Computed values

| formula | space group | case | measured | theory | remark | result |
|---|---|---|---|---|---|---|
| InGaAlN3 | Imm2, orthorhombic | - | - | r2SCAN meta-GGA | - | calculated widest gap near the Fermi level 1.617 eV; calculated gap between filled and empty levels 1.617 eV |
| BiSbSe3 | - | atomically thin sheet | - | DFT (PBE) | - | calculated widest gap near the Fermi level 0.642 eV; calculated gap between filled and empty levels 0.642 eV |
| ordered CdSnAs0.5P1.5 | C2, monoclinic | - | - | HSE06@PBE | - | calculated widest gap near the Fermi level 0.795 eV; calculated gap between filled and empty levels 0.795 eV |
| Ta2O5 | Cmmm | under -1% of biaxial strain in the (001) plane | unstrained Ta2O5 (phase not stated): band gap 3.9 eV | r2SCAN meta-GGA | - | calculated widest gap near the Fermi level 2.650 eV; calculated gap between filled and empty levels 2.650 eV |
| GaBNP | Pmn21, orthorhombic | Mn_B defect, 1 in 8 | - | HSE06 hybrid DFT | - | calculated widest gap near the Fermi level 0.778 eV; calculated gap between filled and empty levels 0.000 eV; net spin moment of the cell 4 μB; largest spin moment on one atom 3.812 μB |
| GeSi11 | Pmm2, orthorhombic | neutral O_i defect, 24-atom cell | - | GFN1-xTB (tight binding) | - | calculated widest gap near the Fermi level 0.562 eV; calculated gap between filled and empty levels 0.562 eV |
| CsO3Cl | P21/m, monoclinic | Se_Cl defect, 25% Se | - | DFT-LDA | - | calculated widest gap near the Fermi level 4.563 eV; calculated gap between filled and empty levels 0.594 eV |
| ZnBi2Se4 | - | As_Se defect (next to 3 Zn) in a sheet, 25% As | - | HSE06 hybrid DFT | doubtful: the moment doesn't fit the electron count, so bands are partly filled on this k-mesh | calculated widest gap near the Fermi level 0.668 eV; calculated gap between filled and empty levels 0.000 eV; net spin moment of the cell 0.874 μB; largest spin moment on one atom 0.301 μB |
| In3AlP4 | Pmm2 | neutral Al-on-In antisite (site 1 of 2), 32-atom cell | In3AlP4 (alloy, P63mc): band gap 2.05 eV (nanostructure, 300 K, cathodoluminescence) | HSE06 hybrid DFT | - | calculated widest gap near the Fermi level 1.902 eV; calculated gap between filled and empty levels 1.902 eV |
| ordered Sr0.5Ca0.5H2 | P4/mmm, tetragonal | O_H defect, 12.5% O | - | LAK | - | calculated widest gap near the Fermi level 1.980 eV; calculated gap between filled and empty levels 0.000 eV |
| Ge3Br2I4 | P-3m1, trigonal | neutral V_Ge defect (next to 6 Br), 36-atom cell | - | rev-vdW-DF2 | doubtful: the moment doesn't fit the electron count, so bands are partly filled on this k-mesh | calculated widest gap near the Fermi level 1.928 eV; calculated gap between filled and empty levels 0.000 eV |
| zinc-blende boron phosphide | - | - | band gap 2.0 eV (298 K) | DFT (PBEsol) | - | calculated widest gap near the Fermi level 1.209 eV; calculated gap between filled and empty levels 1.209 eV |
| ordered Sn0.5Ge0.5S0.5Se0.5 | R3m, rhombohedral | - | - | HSE06 hybrid DFT | - | calculated widest gap near the Fermi level 0.624 eV; calculated gap between filled and empty levels 0.624 eV |
| GeSi2O6 | C2, monoclinic | neutral Ge_Si defect, 36-atom cell | - | HSEsol | - | calculated widest gap near the Fermi level 6.477 eV; calculated gap between filled and empty levels 6.477 eV |
| ZrSn3S3Se5 | Pm, monoclinic | - | - | B3LYP | - | calculated widest gap near the Fermi level 0.737 eV; calculated gap between filled and empty levels 0.737 eV |
| Pt3SSe5 | - | N_S defect in a sheet, 1 in 4 | - | DFT-LDA | - | calculated widest gap near the Fermi level 0.644 eV; calculated gap between filled and empty levels 0.644 eV |
| MgZnSiO4 | Imma, orthorhombic | neutral V_Si defect, 28-atom cell | - | HSE06+D3(BJ) | - | calculated widest gap near the Fermi level 2.494 eV; calculated gap between filled and empty levels 0.000 eV; net spin moment of the cell 4 μB; largest spin moment on one atom 0.434 μB |
| MgF2 | Imma | - | MgF2 (P42/mnm): band gap 12.2 eV | DFT (PBE) | - | calculated widest gap near the Fermi level 6.399 eV; calculated gap between filled and empty levels 6.399 eV |
| Cd2GaTaP4 | Pmm2 | - | - | HSE06+D3(BJ)-ATM | - | calculated widest gap near the Fermi level 0.704 eV; calculated gap between filled and empty levels 0.704 eV |
| Ruddlesden–Popper Ba3Zr2O7 | - | neutral H_i defect, 24-atom cell | - | DFT (PBE) | doubtful: the moment doesn't fit the electron count, so bands are partly filled on this k-mesh | calculated widest gap near the Fermi level 2.993 eV; calculated gap between filled and empty levels 0.000 eV |
| CsRbIn2Te4 | C2 | P substituting for Te (site 2 of 2), 1 in 16 | - | HSE06 hybrid DFT | - | calculated widest gap near the Fermi level 1.117 eV; calculated gap between filled and empty levels 0.934 eV; net spin moment of the cell 1 μB; largest spin moment on one atom 0.414 μB |
| HgAl2S4 | Fd-3m | Co substituting for Al, 25% Co | - | r²SCAN0 | - | calculated widest gap near the Fermi level 2.591 eV; calculated gap between filled and empty levels 2.591 eV |
| CsRbGeF6 | F-43m, cubic | neutral O_i defect, 36-atom cell | - | PBE0@PBE | - | calculated widest gap near the Fermi level 7.096 eV; calculated gap between filled and empty levels 7.096 eV |
| Y2Sc2InN5 | C2/m | neutral N vacancy (next to 2 Sc and 4 Y), 30-atom cell | - | PW91 | - | calculated widest gap near the Fermi level 0.783 eV; calculated gap between filled and empty levels 0.000 eV |